Computed values

[PBEsol] Ga2PAs (P3m1, trigonal): GH = 47.24 GPa, E_VRH = 117.5 GPa, C11 = 145.5 GPa, C12 = 48.48 GPa, C13 = 32.10 GPa
[SevenNet-l3i5 (machine-learned potential)] SbAuPdSn (P3m1, trigonal): GH = 15.48 GPa, E_VRH = 43.82 GPa, C11 = 103.7 GPa, C12 = 79.94 GPa, C13 = 71.20 GPa, C33 = 126.2 GPa
[PET-OMAD-S (machine-learned potential)] 3R-copper aluminum dioxide, at 2 GPa: GH = 77.17 GPa, E_VRH = 203.7 GPa, C11 = 306.5 GPa, C12 = 86.18 GPa, C13 = 99.27 GPa, C33 = 590.5 GPa
[PET-OMAD-S (machine-learned potential)] rock-salt hafnium(III) nitride (Fm-3m, cubic): GH = 159.6 GPa, E_VRH = 398.4 GPa, C11 = 582.5 GPa, C12 = 104.3 GPa, C44 = 121.1 GPa, highest phonon frequency at q = 0 for the cell used in the calculation = 518.1 cm^-1; vs lab value: shear modulus = 202 GPa (cubic), Young's modulus = 411 GPa (rock salt), C11 = 679 GPa (295 K, neutron scattering), C12 = 119 GPa (295 K, neutron scattering), C44 = 150 GPa (295 K, neutron scattering)
[MACE-MPA-0 (machine-learned potential)] TaVN2 (P-6m2): GH = 104.9 GPa, E_VRH = 276.9 GPa, C11 = 456.4 GPa, C12 = 178.6 GPa, C13 = 125.6 GPa, C33 = 529.7 GPa
[MACE-MPA-0 (machine-learned potential)] BeZnS2 (beryllium zinc sulfide) (P-4m2, tetragonal): GH = 43.78 GPa, E_VRH = 111.2 GPa, C11 = 145.8 GPa, C12 = 29.41 GPa, C13 = 63.03 GPa, C33 = 121.8 GPa
[PET-OMAD-S (machine-learned potential)] AgTlSe2 (silver thallium selenide) (I-42d, tetragonal): GH = 14.08 GPa, E_VRH = 38.47 GPa, C11 = 57.74 GPa, C12 = 42.43 GPa, C13 = 42.79 GPa, C33 = 59.10 GPa
[PBEsol] K2Te (Fm-3m), +2% biaxial strain in the (001) plane: GH = 6.84 GPa, E_VRH = 17.44 GPa, total energy per atom referenced to zero strain = 2.418 meV atom⁻¹, average in-plane normal stress (+ tensile, − compressive) = 0.513 GPa, νH = 0.275